DFT results

formula; symmetry; system; measured; theory; result
InTl2SbS4; #121; -; -; DFT-PBE; "lattice parameter a 7.873 Å; length of lattice vector c 7.802 Å; calculated density 5.313 g/cm^3; average distance from each atom to its closest neighbor 2.689 Å"
fcc Co; -; magnetic ordering: ferromagnetic; "Co (fcc, Fm-3m): a = 3.544 Å (high-temperature phase); Co (α, fcc, Fm-3m): density 8.7 g/cm³ (high-temperature phase)"; DFT-PBEsol; "lattice parameter a 3.462 Å; calculated density 9.433 g/cm^3; average distance from each atom to its closest neighbor 2.448 Å"
ordered In0.75Al0.25P; #115; -; -; DFT-PBEsol; "lattice parameter a 4.078 Å; length of lattice vector c 11.53 Å; calculated density 4.289 g/cm^3; average distance from each atom to its closest neighbor 2.480 Å"
monoclinic HfO2; #14; -; a = 5.116, b = 5.172, c = 5.295 Å (on the paper's own axes), density 10.3 g/cm³ (monoclinic, powder); DFT-PBE; "lattice parameter a 5.167 Å; b lattice parameter 5.218 Å; length of lattice vector c 5.343 Å; calculated density 9.847 g/cm^3; average distance from each atom to its closest neighbor 2.094 Å; conventional unit cell angle β 99.73 degrees"